First-principles data

Calculations on Na4Se5S in Cm with r²SCAN+rVV10 yield a harmonic average of the effective mass of holes over crystal directions of 1.154 m₀ and an excess enthalpy over a mechanical mixture of Cmc21 Na2S3 and Cmc21 Na2Se3 of 16.46 meV atom⁻¹.
Calculations on a two-dimensional (2D) nanosheet of SnBiSbTe4 in R3m, #160 (2-layer-thick film) with HSE06 (remark: doubtful) yield an ionisation energy of 5.13 eV.
Calculations on the (10-10) delta′-NbN surface (10.3-Å-thick slab) with PBEsol yield a work function φ of 3.62 eV. Experiment gives NbN (phase not stated) a work function of 3.92 eV.
Calculations on the (11-20) ordered AlP0.5Sb0.5 surface in R3m, #160 (8.3-Å-thick slab) with PBE yield a surface formation energy of 0.53 J/m^2.
Calculations on the (001) MoCr2Ge6 surface in C222, #21 (13.4-Å-thick slab) with MACE-MPA-0 (machine-learned potential) yield a surface formation energy of 0.77 J/m^2.
Calculations on TiFeS2 in P-3m1, #164 with vdW-DF2 (remark: doubtful) yield an electronic DOS in a window of about ±0.2 eV centered on the Fermi energy of 0.729 states/eV per atom, a mean carrier speed at the Fermi energy of 2.493 10⁵ m/s, a spin polarisation in the vicinity of the Fermi level of -64.01 % and a maximum site-projected spin moment of 2.637 μ_B.
Calculations on InGa2Al3N6 in P31m, #157 with GW (G0W0@PBE) yield a calculated bandgap energy of 3.36 eV.
Calculations on the (101) Zr2Ir surface in I4/mcm, #140 (4.3-Å-thick slab) with LDA yield a work function φ of 3.31 eV.
With PBEsol, we obtain for a neutral Cd vacancy defect in PdCd3 in Pm-3m, #221 (32-site supercell) an electronic DOS in a window of about ±0.4 eV centered on the Fermi energy of 0.334 states/eV per atom.
Calculations on the (11-20) ordered InP0.5As0.5 surface in R3m, #160 (6.4-Å-thick slab) with PBE yield an electron affinity of 4.42 eV.
Calculations on a neutral Ta antisite on the vanadium site in TaNbVN3 in P3m1, #156 (24-atom simulation cell, with respect to the elemental phases) with SevenNet-l3i5 (machine-learned potential) yield a defect formation energy of -1.49 eV.
With PBE, we obtain for Mn substituting for Zn in CdHgZnS3 in P3m1 (under +2% of biaxial strain in the (0001) plane (on the ordered crystal's own axes), 1 in 4) a lattice constant a of 4.170 Å, a lattice parameter c of 9.927 Å, an average distance from the dopant site to its 4 nearest neighbors of 2.479 Å and a relative variation of the volume per atom of 0.065 %.
With r²SCAN, we obtain for the (110) bcc Nb surface (9.4-Å-thick slab) a work function φ of 4.59 eV. Measurements on it find a work function of 4.96 eV (single crystal, (110) face, Kelvin probe force spectroscopy).
Calculations on the (001) surface of InGaBi2 in P-4m2 (4.8 Å film) with PBE+D3(BJ) (remark: doubtful: it includes the strain energy of another functional's geometry) yield a surface formation energy of 0.46 J/m^2.
Calculations on an O dopant on a N site (next to 1 B) in AlB2N2P in Cm, #8 (12.5% O-doped) with LDA yield a calculated largest gap near EF of 0.577 eV and a calculated occupied-unoccupied gap of 0.000 eV.
Calculations on FeCo2Pd3 in Cm with PBEsol yield a mean interatomic distance between cobalt and its 12 nearest neighbouring atoms of 2.620 Å and a mean interatomic distance between palladium and its 12 nearest neighbouring atoms of 2.650 Å.
With HSE06, we obtain for a two-dimensional (2D) nanosheet of ordered GeI0.5Br1.5 an ionisation energy of 6.59 eV.
Calculations on a (100)-cut slab of KAlF4 (thickness t ≈ 7 Å (ordered-cell indices), Br substitution at the outermost F sites) with r²SCAN yield an ionisation energy of 7.21 eV.
Calculations on In5GaAs2P4 in P1, #1 with PBEsol yield a K0 of 65 GPa.
Calculations on Zn3Al2Si3N8 in Pm, #6 with HSE06@PBE yield a calculated bandgap energy of 3.51 eV.
With PBE, we obtain for the (110) CSi4 surface in C2/m, #12 (9.5-Å-thick slab) a work function φ of 4.36 eV.
With HSE06@PBE, we obtain for InGa5Al2P8 in I-4, #82 a calculated bandgap energy of 2.28 eV.
With HSE06@PBE, we obtain for the (11-20) surface of MgSiN2 in R-3m (8.5 Å film) an ionisation energy of 5.54 eV.
With RPBE, we obtain for the (010) AuCu3Sn4 surface in C2/m, #12 (4.2-Å-thick slab) a work function φ of 4.21 eV.
With PET-OMat-S (machine-learned potential), we obtain for the (11-20) surface of LuSi2 in P6/mmm (4.1 Å film) a surface formation energy of 0.88 J/m^2.
With PET-OMAD-S (machine-learned potential), we obtain for Sc6In2CN in Fm-3m, #225 a heat of formation of -1.00 eV atom⁻¹.
With LDA, we obtain for the (100) surface of PdNiSi2 in P21 (9.0 Å film) a surface formation energy of 1.38 J/m^2.
Calculations on a two-dimensional (2D) nanosheet of Pt3Se4Te2 in P3m1, #156 (1-layer-thick film) with LDA yield a calculated bandgap energy of 0.00 eV.
With PBEsol, we obtain for the (11-20) KScO2 surface in R-3m, #166 (4.8-Å-thick slab) an electron affinity of 0.70 eV.
With LAK, we obtain for a sheet of ScHO2 in Cmc21 (3 layers) an ionisation energy of 5.63 eV.
Calculations on Zn2HfSnO6 in R3, #146 with PBEsol yield a low-frequency dielectric constant of 22.5.
Calculations on a neutral O vacancy defect (next to 1 Ge) in Sn2GeSiO8 in C2, #5 (24-site supercell) with r²SCAN yield a displacement d_max of the most displaced host atom of 0.274 Å.